First-principles data

Task: estimate the r2SCAN meta-GGA result for rhombohedral Zn5Hf3 (R-3m, #166).
Answer: shear elastic modulus 69 GPa and Young modulus 174 GPa

Q: What does r2SCAN meta-GGA give for cubic IrTa3Ge2C (Fd-3m, #227)?
A: The enthalpy of formation is -0.52 eV atom⁻¹.

Task: estimate the r2SCAN, without spin-orbit coupling, at 300 K result for orthorhombic Ga2ZnSiN4 (Pmn21, #31).
Answer: m*_DOS,e 0.26 m0 and m*_DOS,h 1.57 m0

Q: What does r2SCAN+rVV10 give for beta-krypton difluoride?
A: The average volume per atom is 19.2 Å³ per atom.

Q: What does HSE06 hybrid DFT give for orthorhombic Hf4SrN6 (Cmcm, #63)?
A: The computed smallest direct band-gap energy Eg,dir is 1.35 eV.

Task: estimate the HSE06 hybrid DFT result for rhombohedral BiSb3Te6 (R-3m, #166).
Answer: computed smallest direct band-gap energy Eg,dir 0.52 eV
When BiSb3Te6 (alloy, R-3m) is measured, the band gap is 0.17 eV (FTIR absorption edge).

Task: estimate the r2SCAN meta-GGA result for perovskite barium zirconium sulfide.
Answer: r2SCAN electronic dielectric constant 8.29

Task: estimate the r2SCAN+U result for monoclinic NiMgP2O7 (C2, #5).
Answer: B0 140 GPa

Q: What does r2SCAN+rVV10, against HSE06's band edges give for an In_Sn center in triclinic Sn3HfMg2I14 (P1, #1) (remark: relaxed again to a c axis 9% shorter than its try's)?
A: The position of the defect's donor level below E_CBM is 1.26 eV, the acceptor ionization energy is 1.14 eV and the depth of the defect's deepest level from the nearer band edge is 1.01 eV.

Task: estimate the r2SCAN+U result for monoclinic Ge2VO6 (C2/c, #15).
Answer: surface V_O formation energy 3.40 eV

Q: What does r2SCAN meta-GGA give for monoclinic Ti2NiCuBa4O12 (Cm, #8)?
A: The enthalpy of formation is -2.56 eV atom⁻¹.

Task: estimate the r2SCAN meta-GGA result for rhombohedral U2CaSrO8 (R-3m, #166).
Answer: enthalpy of formation -3.46 eV atom⁻¹

Q: What does r2SCAN meta-GGA give for the (010) surface of HfTa2Co2CuInSn2 (Imm2) (no spin)?
A: The surface energy per unit area is 2.19 J/m².

Q: What does r2SCAN+U give for orthorhombic titanium(III) oxide (Ti2O3) (Immm, #71)?
A: The B0 is 186 GPa.
Experimentally, Ti2O3 (R-3c) has a bulk modulus of 207.6 GPa (adiabatic).

Q: What does r2SCAN meta-GGA give for L12 Al3Lu (Pm-3m, #221)?
A: The majority-minus-minority spin polarisation of the current is 0.00 %, the smallest principal plasma frequency is 6.31 eV, the largest principal plasma frequency is 6.31 eV, the resistivity scaling figure of merit ρ0 × λ is 13.4 10⁻¹⁶ Ω m², the ρ0λ along the optimal transport axis is 13.4 10⁻¹⁶ Ω m² and the ρ × λ (worst-case axis) is 13.4 10⁻¹⁶ Ω m².

Q: What does r2SCAN+rVV10 give for orthorhombic Cd2MgSe2S (Cmc21, #36)?
A: The theoretical density is 4.61 g/cm^3, the energy relative to the most stable decomposition products is 42 meV/atom and the crystal binding energy relative to isolated atoms is 3.17 eV atom⁻¹.